formula  symmetry  system  experiment  functional  remark  result
Sc2HfIr2  P-3m1  -  -  hybrid DFT (HSE06)  -  volume 19.7 Å3/atom
ScCoIr2B2  Cccm  -  -  PET-OMat-S (machine-learned potential)  -  volume 12.2 Å3/atom
ZnCdHgAsI3  Pm  -  -  r2SCAN+D3(BJ)  doubtful: it includes the strain energy of another functional's geometry  formation enthalpy -0.58 eV per atom
AgAuSc  I4mm, #107  -1% uniaxial strain along [110]  -  DFT (LDA)  -  volume 17.3 Å3/atom
AgNb2Ta3  P4/mmm, #123  -  -  AM05  -  N(E) within ~0.2 eV of EF 0.930 states/eV per atom
Pd3In  Pm-3m  -  -  rev-vdW-DF2  -  volume 16.3 Å3/atom
MnCoAl  P4/nmm  -  -  DFT (LDA)  -  formation enthalpy -0.31 eV per atom
KAg3ZrSe4  P-43m  -  -  r2SCAN+D3(BJ)-ATM  without LO-TO splitting  highest optical phonon frequency at Γ 286 1/cm
NbAs  I41md  +2.4% biaxial strain in the (100) plane  NbAs (I41md): highest zone-centre phonon = 268 cm⁻¹ (at room temperature, by Raman spectroscopy, on a single crystal)  SOGGA11  without LO-TO splitting  highest optical phonon frequency at Γ 249 1/cm
Cu4O4PbSr  I-4m2, #119  -  -  r2SCAN+rVV10  -  formation enthalpy -1.14 eV per atom
BiLiRuTi  F-43m, #216  -  -  optPBE-vdW  -  wavenumber of the lowest-lying optical phonon at the Brillouin zone centre (negative if imaginary) 161.4 1/cm
LaPt2ScZn  I-4m2, #119  -  -  r2SCAN+SOC  -  formation enthalpy -1.06 eV per atom
pyrite-type N2Si  -  +2% uniaxial strain along [111], other dimensions held  -  DFT (r2SCAN)  -  static dielectric constant 11.1
TaCr2Mn  F-43m  -  -  DFT (r2SCAN)  -  N(E) within ~0.2 eV of EF 0.504 states/eV per atom; ⟨vF⟩ 2.599 10⁵ m/s
chalcopyrite AgGaS2  -  -1.5% biaxial strain in the (110) plane  unstrained AgGaS2 (I-42d): volume = 21.30 Å³/atom (diffraction)  PET-OMat-S (machine-learned potential)  -  volume 21.8 Å3/atom
Mg6S5Te  Cm, #8  -  -  HSE06+D3(BJ)  -  formation enthalpy -1.43 eV per atom
TiWC  P31m  -  -  DFT (LDA)  -  formation enthalpy -0.55 eV per atom
AgHTe  P21/m  -  -  hybrid DFT (HSE06)  doubtful: it relaxed to a cell whose proportions differ from the given one's by over 8%  calculated lowest direct bandgap 1.354 eV; directionally averaged hole effective mass (harmonic mean) 0.297 m0
Ca2InMoN  P4/mmm, #123  -  -  optB86b-vdW  -  net magnetic moment μ 0.19 μB/atom
AlBaGaSe4  P4/nbm, #125  -0.75% biaxial strain in the (001) plane  -  rev-vdW-DF2  -  strain energy per atom 0.619 meV atom⁻¹; ⟨σ∥⟩ (tension positive) -0.454 GPa
CuSnTe2  R-3m, #166  -  -  DFT-PBEsol  -  θD from elastic constants 217.9 K
BeCd4Se5  I-4, #82  -  -  DFT (r2SCAN)  -  formation enthalpy -0.78 eV per atom
CaZn2P2  P-3m1  +4.5% uniaxial strain along [11-20], other dimensions held  -  PET-MAD-S 1.6 (machine-learned potential)  -  strain energy per atom 16.02 meV atom⁻¹; uniaxial tensile stress (negative in compression) 5.728 GPa
Ag4Cl2CuN  Immm, #71  -  -  hybrid DFT (HSE06)  -  calculated lowest direct bandgap 2.428 eV
Fe2InSc  Fm-3m, #225  -  -  hybrid DFT (HSE06)  -  net magnetic moment μ 1.33 μB/atom
AgAlGeS3Se  P1, #1  -  -  MACE-MPA-0 (machine-learned potential)  -  volume 23.6 Å3/atom
NbPt2  Fd-3m, #227  -  -  hybrid DFT (HSE06)  -  formation enthalpy -0.35 eV per atom
Pb3Se4  Pbam  -  -  DFT-PBEsol  doubtful: it relaxed to a cell whose proportions differ from the given one's by over 8%  bulk modulus K 39 GPa
Al6N2P2SbAs  P1  -  -  MS-B86bl  -  N(E) within ~0.4 eV of EF 0.059 states/eV per atom
CFeY2Zn  P4/mmm, #123  -  -  HSEsol  -  volume 17.3 Å3/atom
GeMoSi  P3_212, #153  -  -  r2SCAN+SOC  doubtful: the gap is so narrow that the bands may be crossed or inverted  calculated E_gap 0.12 eV
S3Se5Sn3Ti  P3m1, #156  +0.8% uniaxial strain along [1-100]  -  optB88-vdW  -  volume 25.0 Å3/atom